First-principles data

Pd3Cu3Sn2 in R-3m, at 4 GPa
functional: r2SCAN
volume per atom: 14.7 Å³ per atom

t-hafnium oxide, uniaxially strained by +1.5% along [100]
functional: PBE
unit-cell parameter c: 5.260 Å
theoretical density: 10.17 g cm⁻³
nearest-neighbor distance averaged over all atoms: 2.069 Å
shortest bond length from Hf to its first coordination sphere: 2.061 Å
first-shell Hf bond distance (max.): 2.084 Å
average lateral strain: -0.503 %
experiment: unstrained HfO2 (phase not stated): density = 10.108 g/cm³ (X-ray diffraction)

altaite (lead telluride), 2 GPa
functional: RPBE
volume per atom: 34.7 Å³ per atom
experiment: PbTe (Fm-3m) at ambient pressure: volume = 33.73 Å³/atom (diffraction)

Be2BiBr in P3m1
functional: r²SCAN+D4
remark: without LO-TO splitting
maximum zone-center phonon frequency (no LO-TO splitting): 525 cm^-1

Zn3S2Se in Cc, -2.4% uniaxial strain along [100]
functional: LDA
first-shell Zn bond distance (max.): 2.394 Å
average lateral strain: 0.751 %

Fe2PdPt3Ni2 in Pmmm
functional: optB88-vdW
computed E_gap: 0.00 eV

TiSnNbS6 in Cm, on the lattice of TiSnNbSe6
functional: rev-vdW-DF2
remark: doubtful
average DOS within approximately ±0.2 eV of the Fermi level: 0.355 states/eV per atom

GaS, sheet
functional: PBE
VBM depth below vacuum: 6.27 eV

TiCoSi in Pnma, shear strain of +1.2% between the [100] and [010] directions
functional: PET-OMAD-S (machine-learned potential)
ΔE vs. the undeformed cell: 0.737 meV per atom
shear stress: 1.548 GPa

ordered Sn0.125Si0.875C in Pm, +0.75% (001) biaxial strain
functional: PBE
electron effective mass: 0.36 m₀

Au3Sn in P-6m2, 2.5 GPa
functional: LDA
length of lattice vector a: 2.986 Å
unit-cell parameter c: 9.416 Å
theoretical density: 16.20 g cm⁻³
nearest-neighbor distance averaged over all atoms: 2.884 Å
shortest bond length from Sn to its first coordination sphere: 2.986 Å
first-shell Sn bond distance (max.): 2.987 Å

Hf2P3I3 in Pm, -1% (001) biaxial strain
functional: rev-vdW-DF2
volume per atom: 29.9 Å³ per atom

TiNbO4 in I-4m2
functional: vdW-DF
magnetization M: 0.11 μB/atom

Sn3Sb4 in I-43d, 3 GPa
functional: PBEsol
volume per atom: 25.9 Å³ per atom

tetragonal strontium magnesium tungstate, -1% (001) biaxial strain
functional: PBE
ΔE vs. the undeformed cell: 1.803 meV per atom
average in-plane stress (σxx + σyy)/2 (tensile > 0): -2.276 GPa

Mg6SeSTe4 in P3
functional: TPSS
remark: doubtful: it includes the strain energy of another functional's geometry
E_form: -1.07 eV/atom

CaMgCd2Cl8 in P2/m, shear strain of +1.12% between the [010] and [100] directions
functional: HSE06@PBE
computed E_gap: 5.13 eV

ordered Mg0.125Hg0.25Zn0.625Te in P3m1
functional: PET-MAD-S 1.6 (machine-learned potential)
elastic tensor component C44: 15.48 GPa

HfSn3S8 in R-3m, uniaxial ε_[1-100] = -1.5%, ε⊥ = 0
functional: PET-OMat-S+D3(BJ) (machine-learned potential)
ΔE vs. the undeformed cell: 1.301 meV per atom
longitudinal stress in uniaxial tension (+) or compression (−): -1.244 GPa

YMnF6 in P4_2/mcm
functional: PBE+U
maximum site-projected spin moment: 3.830 μB

ω-titanium, uniaxial ε_[11-20] = +1%, ε⊥ = 0
functional: PBE
lowest Γ-point phonon frequency excluding acoustic modes (imaginary reported as negative): 135.1 cm^-1

LiI in P63mc
functional: PBE
remark: without LO-TO splitting
maximum zone-center phonon frequency (no LO-TO splitting): 296 cm^-1
experiment: LiI (Fm-3m): highest zone-centre phonon = 144 cm⁻¹ (film, far-infrared transmission)

CoSb6Te2 in P-62m, 4 GPa
functional: LDA
volume strain εV: -6.043 %

SnPt2Se6, atomically thin sheet, strained +2% along both in-plane axes
functional: PBE
VBM depth below vacuum: 5.54 eV

BaCd4La in F-43m
functional: PBEsol
length of lattice vector a: 8.620 Å
theoretical density: 7.529 g cm⁻³
nearest-neighbor distance averaged over all atoms: 3.209 Å
shortest bond length from La to its first coordination sphere: 3.571 Å
first-shell La bond distance (max.): 3.732 Å

Bi2RuFeO6 in R3, uniaxially strained by -1.6% along [0001]
functional: r2SCAN
average DOS within approximately ±0.2 eV of the Fermi level: 0.357 states/eV per atom
degree of spin polarisation around EF: -99.97 %
maximum site-projected spin moment: 3.937 μB
ΔE vs. the undeformed cell: 0.972 meV per atom
longitudinal stress in uniaxial tension (+) or compression (−): -1.297 GPa

MgIn2GeO6 in P-6m2
functional: LDA
theoretical density: 6.095 g cm⁻³
nearest-neighbor distance averaged over all atoms: 1.941 Å
length of lattice vector a: 3.404 Å
unit-cell parameter c: 11.47 Å
average Mg-site bond length (5 nearest neighbors): 1.994 Å

zircon-type yttrium arsenate, uniaxially strained by +1.6% along [100]
functional: r2SCAN
ΔE vs. the undeformed cell: 1.988 meV per atom
longitudinal stress in uniaxial tension (+) or compression (−): 3.280 GPa

ordered W0.5Mo0.5Te2, atomically thin sheet, strained +1.6% along both in-plane axes
functional: PET-OMat-S (machine-learned potential)
lowest Γ-point phonon frequency excluding acoustic modes (imaginary reported as negative): 70.35 cm^-1

ordered AlP0.25As0.5Sb0.25 in Pmm2
functional: PBEsol
incompressibility: 70 GPa

indium phosphide (InP) in P6_3mc, keeping the InAs lattice
functional: PBEsol
polycrystalline shear modulus in the Voigt-Reuss-Hill approximation: 30.43 GPa
Young's modulus E in the Hill approximation: 72.61 GPa
elastic tensor component C11: 84.00 GPa
elastic tensor component C12: 21.89 GPa
elastic tensor component C13: 12.37 GPa
elastic tensor component C33: 93.50 GPa
experiment: unstrained InP (zincblende, F-43m): shear modulus = 36.5 GPa (isotropic polycrystal average), Young's modulus = 93.8 GPa (isotropic polycrystal average)

Ba2ZrTiO6 in Fm-3m, +0.5% biaxial strain in the (001) plane
functional: GW (G0W0@PBE)
computed E_gap: 3.75 eV
experiment: unstrained Ba2ZrTiO6 (alloy, Pm-3m): band gap = 3.3 eV (diffuse reflectance)